r²SCAN gives the (001) surface of calcium hafnium nitride (CaHf4N5) in I4/m an E_vac − E_F of 1.78 eV.

r2SCAN+rVV10 predicts that the (30-31) surface of intermetallic YGa3 in P63/mmc has a surface energy σ of 1.27 J/m^2.

r²SCAN gives copper gallium aluminum selenide (Cu2GaAlSe4) in I-4 a modulus of elasticity in shear of 32 GPa and a Young's modulus of 83 GPa.

HSEsol gives gallium aluminum bismuth antimonide (Ga7Al8BiSb16) in P1 a magnetic moment of 0.00 μB per atom.

HSE predicts that cesium indium iodide (CsInI2) in P21/c has a theoretical lowest direct bandgap of 2.52 eV and a theoretical band gap with SOC of 2.34 eV.

r2SCAN with the RPA's correction predicts that a neutral O vacancy in wolframite-type ScNbO4 in P2/c has a vacancy formation energy for the most electronegative species with RPA correction of 6.23 eV.

r²SCAN predicts that the (013) surface of ZnSiAsP in I212121 has a surface energy σ of 0.94 J/m^2.

r²SCAN gives the (012) surface of zirconium copper arsenide (Zr2CuAs) in P21/m a surface energy σ of 1.53 J/m^2.

G₀W₀@r2SCAN gives CaGeF6 in Fm-3m a theoretical G₀W₀ quasiparticle band gap of 11.87 eV.

r2SCAN+D4 gives SbTe5 in P2/m an average volume per atom of 31.8 Å³/atom.

r²SCAN gives orthorhombic NaTaO3 in Pnma an average volume per atom of 11.7 Å³/atom. Experimentally, it has a volume of 12.54 Å³/atom (diffraction).

G₀W₀@r2SCAN gives monticellite (CaMgSiO4) in Pnma a theoretical direct–fundamental quasiparticle gap difference (G₀W₀, electron–hole interaction neglected) of 0.00 eV.

r²SCAN predicts that the (11-20) surface of intermetallic ScAgSn in P-62m has a surface energy σ of 1.16 J/m^2.

r2SCAN+rVV10 predicts that the (0001) surface of bismuth tin sulfide (Bi2Sn2S5) in P-3m1 has an ionization energy of 5.83 eV.

HSE gives bismuth molybdenum oxide (Bi14MoO24) in P1 an average volume per atom of 17.5 Å³/atom.

the study of a defect (r2SCAN, against HSE06's band edges) gives chlorine at an interstitial site in AgGeSiP3 in Cm a defect formation energy at mid-gap under the most favorable growth conditions of 3.34 eV and a formation energy of the interstitial with the Fermi level at midgap, referenced to the pure element of 1.62 eV.